First-principles data

Q: What does SevenNet-l3i5 (machine-learned potential) give for SnTiSrBaO6 (F-43m)?
A: The arithmetic mean of the Voigt and Reuss shear moduli is 89.84 GPa, the VRH-averaged elastic modulus E is 225.2 GPa, the highest Gamma-point phonon wavenumber of the calculated cell is 767.9 cm⁻¹, the Poisson's ratio (Voigt–Reuss–Hill average) is 0.253, the aggregate compressional wave velocity VP is 6.731 km/s and the polycrystalline transverse sound velocity is 3.869 km/s.

Q: What does PET-OMAD-S (machine-learned potential) give for La4PN3 (Pm-3m)?
A: The arithmetic mean of the Voigt and Reuss shear moduli is 47.79 GPa, the VRH-averaged elastic modulus E is 128.8 GPa, the highest Gamma-point phonon wavenumber of the calculated cell is 277.1 cm⁻¹, the Poisson's ratio (Voigt–Reuss–Hill average) is 0.348, the aggregate compressional wave velocity VP is 5.711 km/s and the polycrystalline transverse sound velocity is 2.758 km/s.

Q: What does MEAM (force field) give for Co4Cu (Immm)?
A: The arithmetic mean of the Voigt and Reuss shear moduli is 73.37 GPa, the VRH-averaged elastic modulus E is 193.2 GPa, the Poisson's ratio (Voigt–Reuss–Hill average) is 0.317, the aggregate compressional wave velocity VP is 5.577 km/s, the polycrystalline transverse sound velocity is 2.888 km/s and the elastic-constant Debye temperature TD is 428.9 K.

Task: estimate the PET-OMAD-S (machine-learned potential) result for ordered ScTaAl1.5Ga0.5Si2 (C2).
Answer: arithmetic mean of the Voigt and Reuss shear moduli 36.57 GPa, VRH-averaged elastic modulus E 99.73 GPa, highest Gamma-point phonon wavenumber of the calculated cell 366.1 cm⁻¹ and enthalpy of mixing ΔH_mix from the C2 end members ScTaGa2Si2 and ScTaAl2Si2 2.274 meV atom⁻¹

Task: estimate the DFT-PBEsol result for ordered In0.5AlGa0.5O3 (R3).
Answer: arithmetic mean of the Voigt and Reuss shear moduli 101.4 GPa, VRH-averaged elastic modulus E 262.1 GPa, elastic stiffness coefficient c11 382.8 GPa, elastic stiffness coefficient c12 168.5 GPa, elastic stiffness coefficient c13 117.8 GPa and elastic stiffness coefficient c33 334.4 GPa

Task: estimate the PET-OMAD-S (machine-learned potential) result for ordered Ga0.2Al0.8P0.6As0.4 (R3m).
Answer: arithmetic mean of the Voigt and Reuss shear moduli 40.10 GPa, VRH-averaged elastic modulus E 102.3 GPa, elastic stiffness coefficient c11 138.4 GPa, elastic stiffness coefficient c12 50.34 GPa, elastic stiffness coefficient c13 40.17 GPa and elastic stiffness coefficient c33 145.4 GPa

Q: What does PET-OMat-S (machine-learned potential) give for CdPbTe2 (R-3m)?
A: The arithmetic mean of the Voigt and Reuss shear moduli is 14.93 GPa, the VRH-averaged elastic modulus E is 39.91 GPa, the elastic stiffness coefficient c11 is 58.93 GPa, the elastic stiffness coefficient c12 is 30.88 GPa, the elastic stiffness coefficient c13 is 31.54 GPa and the elastic stiffness coefficient c33 is 60.14 GPa.

Task: estimate the DFT-PBE result for Ga2AlBP4 (P-42m).
Answer: arithmetic mean of the Voigt and Reuss shear moduli 62.51 GPa, VRH-averaged elastic modulus E 153.0 GPa and enthalpy of mixing ΔH_mix from the P-43m end members AlGa3P4 and AlB3P4 61.90 meV atom⁻¹

Q: What does GFN1-xTB (tight binding) give for ordered Al0.75Ga0.25As (P-43m)?
A: The arithmetic mean of the Voigt and Reuss shear moduli is 28.26 GPa, the VRH-averaged elastic modulus E is 73.98 GPa, the enthalpy of mixing ΔH_mix from the F-43m end members GaAs and AlAs is -22.50 meV atom⁻¹, the Poisson's ratio (Voigt–Reuss–Hill average) is 0.309, the empirically predicted hardness HV is 4.267 GPa and the aggregate compressional wave velocity VP is 4.931 km/s.

Task: estimate the PET-OMAD-S (machine-learned potential) result for NbW2Mo (Imm2).
Answer: arithmetic mean of the Voigt and Reuss shear moduli 92.42 GPa, VRH-averaged elastic modulus E 246.8 GPa, Poisson's ratio (Voigt–Reuss–Hill average) 0.335, aggregate compressional wave velocity VP 5.083 km/s, polycrystalline transverse sound velocity 2.531 km/s and elastic-constant Debye temperature TD 335.4 K

Q: What does PET-MAD-S 1.6 (machine-learned potential) give for Cd2InGa3S8 (C2)?
A: The arithmetic mean of the Voigt and Reuss shear moduli is 19.50 GPa, the VRH-averaged elastic modulus E is 50.32 GPa, the highest Gamma-point phonon wavenumber of the calculated cell is 378.7 cm⁻¹, the enthalpy of mixing ΔH_mix from the Ama2 end members CdIn2S4 and CdGa2S4 is -14.24 meV atom⁻¹, the Poisson's ratio (Voigt–Reuss–Hill average) is 0.290 and the aggregate compressional wave velocity VP is 4.059 km/s.

Q: What does DFT-PBEsol give for ZnMnF2Cl2 (Cmmm)?
A: The arithmetic mean of the Voigt and Reuss shear moduli is 26.15 GPa, the VRH-averaged elastic modulus E is 70.43 GPa and the maximum local spin moment is 4.040 Bohr magnetons.

Task: estimate the DFT-r2SCAN result for ordered In0.25Ga0.75P0.5As0.5 (Pm).
Answer: arithmetic mean of the Voigt and Reuss shear moduli 44.91 GPa, VRH-averaged elastic modulus E 112.1 GPa, enthalpy of mixing ΔH_mix from the Pmn21 end members In2PAs and Ga2PAs 14.88 meV atom⁻¹, Poisson's ratio (Voigt–Reuss–Hill average) 0.248, empirically predicted hardness HV 6.781 GPa and aggregate compressional wave velocity VP 5.244 km/s

Task: estimate the PET-OMat-S (machine-learned potential) result for VPb2YO6 (Amm2).
Answer: arithmetic mean of the Voigt and Reuss shear moduli 19.66 GPa, VRH-averaged elastic modulus E 52.80 GPa, Poisson's ratio (Voigt–Reuss–Hill average) 0.343, aggregate compressional wave velocity VP 3.512 km/s, polycrystalline transverse sound velocity 1.718 km/s and elastic-constant Debye temperature TD 227.0 K

Q: What does DFT-PBEsol give for PbCoNb (F-43m)?
A: The arithmetic mean of the Voigt and Reuss shear moduli is 66.60 GPa, the VRH-averaged elastic modulus E is 175.5 GPa, the elastic stiffness coefficient c11 is 288.9 GPa, the elastic stiffness coefficient c12 is 95.88 GPa and the elastic stiffness coefficient c44 is 51.77 GPa.

Q: What does EAM (force field) give for NiFe4 (C2/m)?
A: The arithmetic mean of the Voigt and Reuss shear moduli is 71.89 GPa and the VRH-averaged elastic modulus E is 190.5 GPa.

Q: What does PBE+D3(BJ) give for zinc-blende InSb (F-43m) (remark: doubtful: the k-mesh, or the interpolation on it, may be too coarse)?
A: The arithmetic mean of the Voigt and Reuss shear moduli is 14.26 GPa, the VRH-averaged elastic modulus E is 38.60 GPa, the elastic stiffness coefficient c11 is 58.27 GPa, the elastic stiffness coefficient c12 is 36.80 GPa, the elastic stiffness coefficient c44 is 17.24 GPa and the Poisson's ratio (Voigt–Reuss–Hill average) is 0.354.
As measured, it has a shear modulus of 24.2 GPa (zincblende, isotropic polycrystal average), a Young's modulus of 61.9 GPa (zincblende, isotropic polycrystal average), a C11 of 69.18 GPa (sphalerite, single crystal, extrapolated to 0 K), a C12 of 36.45 GPa (zincblende), a C44 of 30.2 GPa (single crystal, 300 K) and a Poisson's ratio of 0.298 (isotropic average of measured elastic constants).

Task: estimate the PET-OMat-S (machine-learned potential) result for CuNiCo (P3m1).
Answer: arithmetic mean of the Voigt and Reuss shear moduli 75.50 GPa, VRH-averaged elastic modulus E 198.3 GPa, elastic stiffness coefficient c11 311.6 GPa, elastic stiffness coefficient c12 129.0 GPa, elastic stiffness coefficient c13 98.55 GPa and elastic stiffness coefficient c33 319.5 GPa

Task: estimate the SevenNet-0 (machine-learned potential) result for MgZn2Cd3O6 (Cm).
Answer: arithmetic mean of the Voigt and Reuss shear moduli 28.20 GPa, VRH-averaged elastic modulus E 77.76 GPa, highest Gamma-point phonon wavenumber of the calculated cell 507.1 cm⁻¹, enthalpy of mixing ΔH_mix from the Cm end members MgZn5O6 and MgCd5O6 13.77 meV atom⁻¹, Poisson's ratio (Voigt–Reuss–Hill average) 0.379 and aggregate compressional wave velocity VP 5.074 km/s

Task: estimate the PET-MAD-S 1.6 (machine-learned potential) result for MoNbN2 (P-6m2).
Answer: arithmetic mean of the Voigt and Reuss shear moduli 143.8 GPa, VRH-averaged elastic modulus E 363.4 GPa, elastic stiffness coefficient c11 445.5 GPa, elastic stiffness coefficient c12 160.5 GPa, elastic stiffness coefficient c13 131.8 GPa and elastic stiffness coefficient c33 570.0 GPa

Q: What does SevenNet-l3i5 (machine-learned potential) give for WZrC (P3m1)?
A: The arithmetic mean of the Voigt and Reuss shear moduli is 73.48 GPa, the VRH-averaged elastic modulus E is 195.5 GPa, the elastic stiffness coefficient c11 is 282.3 GPa, the elastic stiffness coefficient c12 is 114.8 GPa, the elastic stiffness coefficient c13 is 159.5 GPa and the elastic stiffness coefficient c33 is 306.5 GPa.

Task: estimate the PET-MAD-S 1.6 (machine-learned potential) result for CuAl5 (P2/m).
Answer: arithmetic mean of the Voigt and Reuss shear moduli 44.74 GPa and VRH-averaged elastic modulus E 115.9 GPa

Task: estimate the SevenNet-l3i5 (machine-learned potential) result for Eu4ClF7 (P-43m).
Answer: arithmetic mean of the Voigt and Reuss shear moduli 7.14 GPa, VRH-averaged elastic modulus E 20.59 GPa, highest Gamma-point phonon wavenumber of the calculated cell 291.2 cm⁻¹ and enthalpy of mixing ΔH_mix from the Fm-3m end members EuF2 and EuCl2 59.66 meV atom⁻¹

Q: What does DFT-PBEsol give for ordered Ga0.8Al0.2Bi (Imm2)?
A: The arithmetic mean of the Voigt and Reuss shear moduli is 20.31 GPa and the VRH-averaged elastic modulus E is 52.48 GPa.